DFT results

* Mg2Ge2Se3Te3 (space group Cm), +2% biaxial strain in the (001) plane: r2SCAN+rVV10 (remark: doubtful: the cell's symmetry or starting geometry may have kept it from a lower structure) unit-cell parameter c 7.296 Å, crystal density 5.123 g cm⁻³, average nearest-neighbour interatomic distance 2.665 Å, d<sub>min</sub>(Se–first shell) 2.585 Å, largest Se–ligand distance in the first coordination shell 3.257 Å, strain perpendicular to the (001) plane -5.374 %
* Ti<sub>2</sub>TaVN<sub>2</sub> (space group #99), (100)-plane biaxial strain: -1%: r²SCAN unit-cell parameter c 7.399 Å, crystal density 8.335 g cm⁻³, average nearest-neighbour interatomic distance 2.000 Å, d<sub>min</sub>(Ta–first shell) 2.079 Å, largest Ta–ligand distance in the first coordination shell 2.079 Å, strain perpendicular to the (100) plane 0.925 %
* Cr<sub>4</sub>Ru (space group #87), (100)-plane biaxial strain: -3%: r²SCAN unit-cell parameter c 2.762 Å, crystal density 8.998 g cm⁻³, average nearest-neighbour interatomic distance 2.379 Å, d<sub>min</sub>(Ru–first shell) 2.507 Å, strain perpendicular to the (100) plane 3.049 %
* HoKSe2 (space group R-3m): GGA-PBEsol (remark: doubtful) unit-cell parameter c 22.55 Å
* CrF<sub>6</sub> (space group #148), (11-20)-plane biaxial strain: +0.75%: r2SCAN+rVV10 (remark: doubtful: two programs disagree under rev-vdW-DF2) unit-cell parameter c 12.97 Å
* ε-Ti<sub>2</sub>N (space group #136), (100)-plane biaxial strain: -1.2%: r²SCAN unit-cell parameter c 2.986 Å, crystal density 5.007 g cm⁻³, average nearest-neighbour interatomic distance 2.059 Å, d<sub>min</sub>(N–first shell) 2.059 Å, largest N–ligand distance in the first coordination shell 2.077 Å, strain perpendicular to the (100) plane 1.290 %; vs measured: unstrained Ti2N (P42/mnm): density 4.913 g/cm³ (X-ray density); unstrained Ti2N (β, TiO2 type, P42/mnm): a = 4.946, c = 3.03 Å
* N (space group #194), (0001)-plane biaxial strain: +1%: HSE06+D3 (remark: doubtful: two programs disagree under rev-vdW-DF2) unit-cell parameter c 7.385 Å; vs measured: unstrained N2 (β, hexagonal close-packed, P63/mmc): a = 4.042, c = 6.601 Å
* chalcopyrite AgAlTe<sub>2</sub>, (100)-plane biaxial strain: -1.5%: HSE06 unit-cell parameter c 11.92 Å, crystal density 5.325 g cm⁻³, average nearest-neighbour interatomic distance 2.665 Å, d<sub>min</sub>(Al–first shell) 2.619 Å, largest Al–ligand distance in the first coordination shell 2.623 Å, strain perpendicular to the (100) plane 1.812 %; vs measured: unstrained AgAlTe2 (chalcopyrite, I-42d): a = 6.296, c = 11.83 Å
* Ga2B2As3Sb (space group P3m1), +2% biaxial strain in the (10-10) plane: r²SCAN unit-cell parameter c 12.97 Å, crystal density 5.306 g cm⁻³, average nearest-neighbour interatomic distance 2.261 Å, d<sub>min</sub>(Sb–first shell) 2.529 Å, largest Sb–ligand distance in the first coordination shell 2.670 Å, strain perpendicular to the (10-10) plane -1.173 %
* Ti<sub>4</sub>W<sub>5</sub> (space group #139), uniaxial strain ∥ [100]: +2.4%: r²SCAN unit-cell parameter c 3.142 Å, crystal density 12.60 g cm⁻³, average nearest-neighbour interatomic distance 2.711 Å, d<sub>min</sub>(W–first shell) 2.696 Å, largest W–ligand distance in the first coordination shell 3.142 Å, average strain perpendicular to the loading direction -0.755 %
* LiLuCl<sub>4</sub> (space group #88), (100)-plane biaxial strain: -1.2%: r²SCAN unit-cell parameter c 12.79 Å, crystal density 4.177 g cm⁻³, average nearest-neighbour interatomic distance 2.409 Å, d<sub>min</sub>(Li–first shell) 2.352 Å, largest Li–ligand distance in the first coordination shell 2.362 Å, strain perpendicular to the (100) plane 1.310 %
* Pu<sub>5</sub>Si<sub>3</sub> (space group #140): GGA-PBEsol (remark: doubtful) unit-cell parameter c 5.256 Å; vs measured: a = 11.407, c = 5.444 Å (X-ray diffraction)
* Au<sub>4</sub>Ge (space group #125): r²SCAN unit-cell parameter c 5.960 Å, crystal density 15.31 g cm⁻³, average nearest-neighbour interatomic distance 2.670 Å
* ordered Cd<sub>0.5</sub>Zn<sub>0.5</sub>Te (space group #156): HSE06 (remark: doubtful: two programs disagree under PBEsol) unit-cell parameter c 14.80 Å
* Co5In2Ni (space group R3m), +1% biaxial strain in the (10-10) plane: GGA-PBEsol unit-cell parameter c 48.97 Å, crystal density 9.156 g cm⁻³, average nearest-neighbour interatomic distance 2.492 Å, d<sub>min</sub>(Co–first shell) 2.402 Å, largest Co–ligand distance in the first coordination shell 2.764 Å, strain perpendicular to the (10-10) plane -1.139 %
* SnO (space group I4/m), +2.4% biaxial strain in the (100) plane: r2SCAN+rVV10 unit-cell parameter c 3.338 Å, crystal density 5.174 g cm⁻³, average nearest-neighbour interatomic distance 2.101 Å, d<sub>min</sub>(O–first shell) 2.099 Å, largest O–ligand distance in the first coordination shell 2.141 Å, strain perpendicular to the (100) plane -3.001 %; vs measured: unstrained SnO (tP4, P4/nmm): density 6.45 g/cm³
* Li<sub>4</sub>NI (space group #129): rev-vdW-DF2 (remark: doubtful) unit-cell parameter c 3.930 Å
* scheelite ScVO<sub>4</sub>, uniaxial strain ∥ [110]: -1.6%: HSE06 unit-cell parameter c 10.68 Å, crystal density 4.255 g cm⁻³, average nearest-neighbour interatomic distance 1.793 Å, d<sub>min</sub>(O–first shell) 1.705 Å, largest O–ligand distance in the first coordination shell 1.728 Å, average strain perpendicular to the loading direction 0.653 %; vs measured: unstrained ScVO4 (I41/amd): density 3600 kg/m³
* AgRhSe2 (space group R-3m): r²SCAN (remark: doubtful) unit-cell parameter c 19.90 Å
* CoNiP (space group #129), (100)-plane biaxial strain: +3%: r²SCAN unit-cell parameter c 5.843 Å, crystal density 7.519 g cm⁻³, average nearest-neighbour interatomic distance 2.169 Å, d<sub>min</sub>(Ni–first shell) 2.246 Å, largest Ni–ligand distance in the first coordination shell 2.372 Å, strain perpendicular to the (100) plane -3.211 %
* Pb<sub>4</sub>CdS<sub>4</sub>Te (space group #87), uniaxial strain ∥ [100]: +0.5%: HSE06 unit-cell parameter c 5.980 Å, crystal density 7.307 g cm⁻³, average nearest-neighbour interatomic distance 2.797 Å, d<sub>min</sub>(Pb–first shell) 2.769 Å, largest Pb–ligand distance in the first coordination shell 3.381 Å, average strain perpendicular to the loading direction -0.113 %
* TaNb<sub>3</sub>Mo<sub>3</sub>Al (space group #146), (11-20)-plane biaxial strain: -0.75%: r²SCAN unit-cell parameter c 8.805 Å, crystal density 9.650 g cm⁻³, average nearest-neighbour interatomic distance 2.619 Å, d<sub>min</sub>(Mo–first shell) 2.538 Å, largest Mo–ligand distance in the first coordination shell 3.172 Å, strain perpendicular to the (11-20) plane 0.690 %
* C40 TaSi<sub>2</sub>, uniaxial strain ∥ [11-20]: +2%: r²SCAN unit-cell parameter c 6.537 Å, crystal density 8.968 g cm⁻³, average nearest-neighbour interatomic distance 2.567 Å, d<sub>min</sub>(Ta–first shell) 2.602 Å, largest Ta–ligand distance in the first coordination shell 2.876 Å, average strain perpendicular to the loading direction -0.288 %; vs measured: unstrained TaSi2 (C40, P6222): density 9.07 g/cm³; unstrained TaSi2 (CrSi2 type, P6222): a = 4.773, c = 6.552 Å
* CuAuSn (space group I4/mmm), +3.6% uniaxial strain along [100]: r²SCAN unit-cell parameter c 12.60 Å, crystal density 11.44 g cm⁻³, average nearest-neighbour interatomic distance 2.672 Å, d<sub>min</sub>(Au–first shell) 2.622 Å, largest Au–ligand distance in the first coordination shell 2.971 Å, average strain perpendicular to the loading direction -1.056 %
* Pd<sub>2</sub>Co<sub>3</sub>Pt<sub>2</sub>Ni (space group #119), (100)-plane biaxial strain: +0.75%: r²SCAN unit-cell parameter c 14.69 Å, crystal density 13.17 g cm⁻³, average nearest-neighbour interatomic distance 2.618 Å, d<sub>min</sub>(Ni–first shell) 2.618 Å, largest Ni–ligand distance in the first coordination shell 2.683 Å, strain perpendicular to the (100) plane -1.541 %
* YSc<sub>2</sub>InN (space group #123), (100)-plane biaxial strain: -1.5%: r²SCAN unit-cell parameter c 4.677 Å, crystal density 5.402 g cm⁻³, average nearest-neighbour interatomic distance 2.447 Å, d<sub>min</sub>(In–first shell) 3.180 Å, largest In–ligand distance in the first coordination shell 3.262 Å, strain perpendicular to the (100) plane 0.850 %
* Zr<sub>5</sub>Ru<sub>4</sub>In (space group #123), uniaxial strain ∥ [100]: -1.2%: r²SCAN unit-cell parameter c 17.49 Å, crystal density 8.895 g cm⁻³, average nearest-neighbour interatomic distance 2.840 Å, d<sub>min</sub>(Zr–first shell) 2.798 Å, largest Zr–ligand distance in the first coordination shell 3.280 Å, average strain perpendicular to the loading direction 0.368 %
* Co<sub>2</sub>AlSn<sub>2</sub> (space group #164), (10-10)-plane biaxial strain: +2%: r²SCAN unit-cell parameter c 5.332 Å, crystal density 7.831 g cm⁻³, average nearest-neighbour interatomic distance 2.530 Å, d<sub>min</sub>(Sn–first shell) 2.576 Å, largest Sn–ligand distance in the first coordination shell 3.032 Å, strain perpendicular to the (10-10) plane -1.482 %
* RbYbSe<sub>2</sub> (space group #166), (0001)-plane biaxial strain: +0.5%: HSE06 unit-cell parameter c 23.74 Å, crystal density 5.801 g cm⁻³, strain perpendicular to the (0001) plane -0.299 %; vs measured: unstrained RbYbSe2 (R-3m): a = 4.137, c = 23.643 Å (single crystal, 200 K, single-crystal X-ray diffraction)
* Ag<sub>6</sub>SeO<sub>6</sub> (space group #148), (11-20)-plane biaxial strain: -1%: r²SCAN unit-cell parameter c 6.417 Å, crystal density 7.723 g cm⁻³, average nearest-neighbour interatomic distance 1.994 Å, d<sub>min</sub>(O–first shell) 1.837 Å, largest O–ligand distance in the first coordination shell 1.838 Å, strain perpendicular to the (11-20) plane 1.266 %
* Rh<sub>4</sub>CuAl<sub>3</sub> (space group #166), uniaxial strain ∥ [1-100]: +0.5%: r²SCAN unit-cell parameter c 20.56 Å, crystal density 8.818 g cm⁻³, average nearest-neighbour interatomic distance 2.546 Å, d<sub>min</sub>(Al–first shell) 2.530 Å, largest Al–ligand distance in the first coordination shell 3.007 Å, average strain perpendicular to the loading direction -0.140 %
* O1-NiO2 (space group P-3m1), -3% uniaxial strain along [0001]: HSE06+D3 (remark: doubtful: two programs disagree under rVV10) unit-cell parameter c 4.452 Å